{"compound": "Sr₂MgIn₃Ga₄", "space_group": "P4̄m2, tetragonal", "method": "r2SCAN meta-GGA", "states at the Fermi level [per eV per atom]": 0.26}
{"compound": "La2CuSiN", "space_group": "P21/m", "method": "r2SCAN meta-GGA", "interband ε2 (0.5 eV)": 15, "interband ε2 (0.75 eV)": 18, "interband ε2 (1 eV)": 17, "interband ε2 (1.25 eV)": 13, "interband ε2 (1.5 eV)": 11, "interband ε2 (2 eV)": 10}
{"compound": "At₄Cl", "space_group": "P1, triclinic", "method": "r2SCAN+rVV10", "mean Bader basin volume (At) [Å³]": 47.0, "mean Bader basin volume (Cl) [Å³]": 34.3}
{"compound": "Ni₅RuAl₆", "space_group": "Cmmm, orthorhombic", "method": "r2SCAN meta-GGA", "states at the Fermi level [per eV per atom]": 0.44}
{"compound": "Eu₂PtSi₃", "space_group": "P6/mmm, hexagonal", "method": "r2SCAN meta-GGA", "formation energy [eV/atom]": -0.9}
{"compound": "CaGaNbO5", "space_group": "C2/c", "method": "r2SCAN meta-GGA", "energy above hull [meV/atom]": 29, "cohesive energy [eV/atom]": 6.02, "density [g/cm³]": 4.53}
{"compound": "Zr5CuSn3", "space_group": "P63/mcm", "method": "r2SCAN meta-GGA", "interband ε2 (0.5 eV)": 62, "interband ε2 (0.75 eV)": 23, "interband ε2 (1 eV)": 21, "interband ε2 (1.25 eV)": 25, "interband ε2 (1.5 eV)": 20, "interband ε2 (2 eV)": 16}
{"compound": "NH₄Sn(HPO₄)F", "space_group": "Pnma, orthorhombic", "method": "HSE06 hybrid DFT", "calculated least direct gap [eV]": 4.04, "calculated band gap with spin-orbit coupling [eV]": 3.67, "calculated least direct gap with spin-orbit coupling [eV]": 4.03}
{"compound": "Sr₂RhAg", "space_group": "Amm2, orthorhombic", "method": "r2SCAN meta-GGA", "plasma frequency [eV]": 1.42, "rms Fermi velocity [×10⁵ m/s]": 3.00, "resistivity times mean free path [×10⁻¹⁶ Ω m²]": 84.4, "lowest plasma frequency [eV]": 1.42, "highest plasma frequency [eV]": 1.43, "resistivity times mean free path along best axis [×10⁻¹⁶ Ω m²]": 69.7}
{"compound": "RbUO₂(AsO₄)", "space_group": "C2/c, monoclinic", "method": "r2SCAN shifted to the HSE06 gap", "onset of direct absorption at 1 per μm [eV]": 4.82, "calculated onset above band gap [eV]": 0.33, "onset of direct absorption at 10 per μm [eV]": 5.26, "direct absorption at 589 nm [per μm]": 0.00, "efficiency of an ideal solar cell 0.5 μm thick by direct absorption [%]": 0.0}
{"compound": "Pt₂AgZn", "space_group": "R3̄m, rhombohedral", "method": "r2SCAN meta-GGA", "reflectance (450 nm) [%]": 46, "reflectance (550 nm) [%]": 56, "reflectance (633 nm) [%]": 61, "reflectance (650 nm) [%]": 62}
{"compound": "Pd₂GaAl", "space_group": "P2₁, monoclinic", "method": "r2SCAN meta-GGA", "remark": "metallic, and in good metals electrons carry most of the heat", "bulk over shear modulus": 2.48, "longitudinal sound speed [km/s]": 5.27, "transverse sound speed [km/s]": 2.70, "mean sound speed [km/s]": 3.02, "Debye temperature [K]": 368, "minimum lattice thermal conductivity [W/(m K)]": 1.0}
{"compound": "CsNi(CN)₂Br", "space_group": "I4/mmm, tetragonal", "method": "r2SCAN meta-GGA", "largest spin moment within a sphere [μB]": 1.60}
{"compound": "SrInF5", "space_group": "C2/c", "method": "r2SCAN meta-GGA", "bulk over shear modulus": 2.38, "longitudinal sound speed [km/s]": 5.16, "transverse sound speed [km/s]": 2.68, "mean sound speed [km/s]": 2.99, "Debye temperature [K]": 382, "minimum lattice thermal conductivity [W/(m K)]": 1.1}
{"compound": "NaAgGa₂O₄", "space_group": "I4̄, tetragonal", "method": "r2SCAN meta-GGA", "mean Bader basin volume (Na) [Å³]": 8.6, "mean Bader basin volume (Ag) [Å³]": 20.4, "mean Bader basin volume (Ga) [Å³]": 8.8, "mean Bader basin volume (O) [Å³]": 14.9}
{"compound": "In₂ZrI₄Cl₂", "space_group": "C2/m, monoclinic", "method": "r2SCAN+rVV10", "field gradient Vzz (Cl) [×10²¹ V/m²]": 4.30, "field gradient's asymmetry (Cl)": 0.22, "quadrupole coupling size (Cl) [MHz]": 8.49, "highest NQR line (Cl) [MHz]": 4.28}
{"compound": "Sc₂CoGa", "space_group": "Fm3̄m, cubic", "method": "r2SCAN meta-GGA", "electrons per atom (filled shells, Sc 3d)": 1.9, "band centre from the Fermi level (filled shells, Sc 3d) [eV]": -1.83, "electrons per atom (filled shells, Co 3d)": 7.8, "band centre from the Fermi level (filled shells, Co 3d) [eV]": -2.22, "electrons per atom (filled shells, Ga 4s)": 1.3, "band centre from the Fermi level (filled shells, Ga 4s) [eV]": -6.72}
{"compound": "G-phase Sc₆Ni₇Al₁₆", "method": "r2SCAN meta-GGA", "electrons outside the atoms per formula unit": 0.11}
{"compound": "CaCoIrGe₂", "space_group": "I4̄m2, tetragonal", "method": "r2SCAN meta-GGA", "mean Bader basin volume (Ca) [Å³]": 13.1, "mean Bader basin volume (Co) [Å³]": 13.8, "mean Bader basin volume (Ir) [Å³]": 22.3, "mean Bader basin volume (Ge) [Å³]": 18.0}
{"compound": "ScI₂Cl", "space_group": "C2/m, monoclinic", "method": "r2SCAN+rVV10", "hole mass (at 9° from [101]) [m_e]": 0.54, "hole mass (at 8° from [10−1]) [m_e]": 1.3, "hole mass (along b) [m_e]": 1.6}
{"compound": "RbVO₂(SeO₄)·3H₂O", "space_group": "P2₁, monoclinic", "method": "r2SCAN meta-GGA", "elastic constant (C44) [GPa]": 12.8, "elastic constant (C55) [GPa]": 16.1, "elastic constant (C66) [GPa]": 15.7, "elastic constant (C15) [GPa]": -5.7, "elastic constant (C25) [GPa]": -2.1, "elastic constant (C35) [GPa]": 3.6}
{"compound": "Hf₂Ga", "space_group": "P6₃/mmc, hexagonal", "method": "r2SCAN meta-GGA", "volume [Å³/atom]": 19, "measured": "Hf2Ga (I4/mcm): volume = 19.74 Å³/atom (diffraction)"}
{"compound": "Y3Ag2Zn2", "space_group": "C2/m", "method": "r2SCAN meta-GGA", "states at the Fermi level per eV per atom of its element (Y 4d)": 0.90, "states at the Fermi level per eV per atom of its element (Ag 4d)": 0.052, "states at the Fermi level per eV per atom of its element (Zn 3d)": 0.009}
{"compound": "Sr₃Pd₄Ge₂", "space_group": "C2/m, monoclinic", "method": "r2SCAN meta-GGA", "formation energy [eV/atom]": -0.7}